Calculated properties

compound	space group	case	experiment	functional	result
rutile GeO2	-	-2.25% biaxial strain in the (110) plane	unstrained GeO2 (P42/mnm): electronic permittivity = 4.4 (along c); unstrained GeO2 (tetragonal, rutile, P42/mnm): refractive index = 2.05	DFT (LDA)	lowest optical phonon at the zone centre (negative if imaginary) 118.6 cm⁻¹; mean electronic relative permittivity 4.112; long-wavelength refractive index (mean over directions) 2.028
tetragonal AgAl3As2Se2	P-4m2, #115	-	-	SevenNet-l3i5 (machine-learned potential)	lowest optical phonon at the zone centre (negative if imaginary) 28.25 cm⁻¹
chalcopyrite ZnGeAs2	-	+3.6% biaxial strain in the (001) plane, other dimensions held	-	PET-OMAD-S (machine-learned potential)	lowest optical phonon at the zone centre (negative if imaginary) 75.24 cm⁻¹
rhombohedral Zr2InN	R-3m, #166	-	-	DFT-r2SCAN	lowest optical phonon at the zone centre (negative if imaginary) 89.32 cm⁻¹